First-principles data

DFT (PBE) run on Ga4PAs3 (Pmm2) finished: transverse wave speed cT in a polycrystalline solid = 2.970 km/s, θD^el = 343.4 K
DFT (PBE) run on rhombohedral B6P (R-3m), +1% strain along [0001], no Poisson relaxation finished: mean nearest-neighbour distance = 1.775 Å, shortest B nearest-neighbour distance = 1.751 Å, longest center-to-vertex distance in the B coordination polyhedron = 1.919 Å
PET-OMat-S (machine-learned potential) run on orthorhombic NbTiV2Si4 (Pmmm) finished: volume = 14.2 Å³/atom
DFT (PBE) run on monoclinic Be3Zn3S4Se2 (Cm), +0.5% uniaxial strain parallel to [001] finished: length of lattice vector a = 6.451 Å, b = 11.15 Å, c lattice constant = 6.485 Å, ρ_calc = 3.851 g cm⁻³, mean nearest-neighbour distance = 2.192 Å, shortest S nearest-neighbour distance = 2.095 Å
PBE0@PBE run on 3C-SiC (F-43m), under biaxial strain of -2% in the (001) plane finished: computed smallest valence-to-conduction band gap at the same k-point = 6.392 eV; vs experimental value: unstrained SiC (cubic, F-43m): smallest direct gap = 6.0 eV (300 K)
MACE-MPA-0 (machine-learned potential) run on rhombohedral Ir4GeSi (R-3m) finished: incompressibility = 235 GPa
HSE06@PBE run on rhombohedral Na2Sn2O3 (R-3m) finished: computed E_gap = 2.17 eV
DFT (PBE) run on cubic BaCaHf2O6 (Fm-3m) finished: harmonic average of the effective mass of holes over crystal directions = 1.265 m_e
DFT (PBE) run on Ca2FePtAs2 (Pmc21) finished: volume = 21.2 Å³/atom
EAM (force field) run on Ta3Co8Al (R3m), at 10 GPa finished: volume = 12.4 Å³/atom
SCAN run on trigonal Si8C7Ge (P3m1) finished: electronic DOS in a window of about ±0.4 eV centered on the Fermi energy = 0.099 states/eV per atom
r2SCAN meta-GGA run on monoclinic HgZn3S3Te (Cm) (remark: doubtful) finished: harmonic average of the effective mass of holes over crystal directions = 0.447 m_e
Tersoff (force field) run on Ge2Si (I-4m2), +2% biaxial strain in the (110) plane, other dimensions held finished: strain energy Es = 10.05 meV per atom, average in-plane normal stress (+ tensile, − compressive) = 3.554 GPa
DFT-LDA run on Pt2Mo-type VNi2 (Immm), +1% uniaxial strain along [100] finished: electronic DOS in a window of about ±0.2 eV centered on the Fermi energy = 0.838 states/eV per atom, ⟨vF⟩ = 3.543 10⁵ m/s
r2SCAN meta-GGA run on monoclinic NaCuH2O2 (C2) finished: E_form = -1.02 eV atom⁻¹
r2SCAN meta-GGA run on IrBr3, two-dimensional (2D) nanosheet finished: frequency of the lowest Γ-point optical mode (negative values denote imaginary frequencies) = 80.16 1/cm
MACE-MPA-0 (machine-learned potential) run on rhombohedral K3RbSeO4 (R3m) finished: C11 = 19.63 GPa, C12 = 5.69 GPa, C13 = 8.94 GPa, C33 = 23.89 GPa, C44 = 8.47 GPa
DFT (PBE) run on half-Heusler MnPdSb (F-43m), non-spin-polarized finished: total energy relative to the ferromagnetically initialized calculation = 2062 meV per Mn atom
DFT (PBEsol) run on tetragonal Li2PdH4 (I4/mmm) finished: length of lattice vector a = 4.771 Å, c lattice constant = 5.568 Å, ρ_calc = 3.257 g cm⁻³, mean nearest-neighbour distance = 1.798 Å
DFT (PBE) run on orthorhombic Cs2MnSnTe4 (Fddd), +3.6% uniaxial strain parallel to [010] finished: electron band mass = 0.35 m_e
DFT (PBEsol) run on 2H-CuAlO2 (P63/mmc), under biaxial strain of +1.2% in the (0001) plane finished: static k value = 9.5; vs experimental value: unstrained CuAlO2 (R-3m): static permittivity = 5.5 (single crystal, along c, polarized infrared reflectance)
DFT (PBEsol) run on trigonal Sr2TiMoTe6 (P-3m1) finished: electronic DOS in a window of about ±0.2 eV centered on the Fermi energy = 0.713 states/eV per atom
RPBE run on WSSe, two-dimensional (2D) nanosheet, uniaxially strained in-plane by +3%, normal to a shortest lattice vector finished: E_vac − E_VBM = 5.26 eV
DFT-LDA run on hexagonal NiAg (P-6m2) finished: θD^el = 336.9 K
DFT (PBEsol) run on HfSnGe2O8 (Cmmm) finished: incompressibility = 220 GPa
PBE+D3(BJ) run on BiI3 (P-3), +3.6% biaxial strain in the (0001) plane, other dimensions held finished: electron band mass = 0.68 m_e
DFT (PBE) run on trigonal WNb2 (P-3m1) (remark: doubtful) finished: ⟨vF⟩ = 4.758 10⁵ m/s
PET-OMat-S (machine-learned potential) run on tetragonal Ba2Zr2Ni3O8 (I4/mmm) finished: volume = 14.9 Å³/atom
r2SCAN meta-GGA run on cubic Cs2SnF6 (Fm-3m) finished: static k value = 5.8
PET-OMat-S+D3(BJ) (machine-learned potential) run on BaMg2PAs (P4mm) finished: E_form = -0.83 eV atom⁻¹
DFT (PBE) run on rhombohedral VSn3S7Te (R3m) finished: E_form = -0.39 eV atom⁻¹
revPBE run on trigonal Mg4SeTe3 (P3m1), (0001)-plane biaxial strain: +1%, cell clamped out of plane finished: computed E_gap = 2.07 eV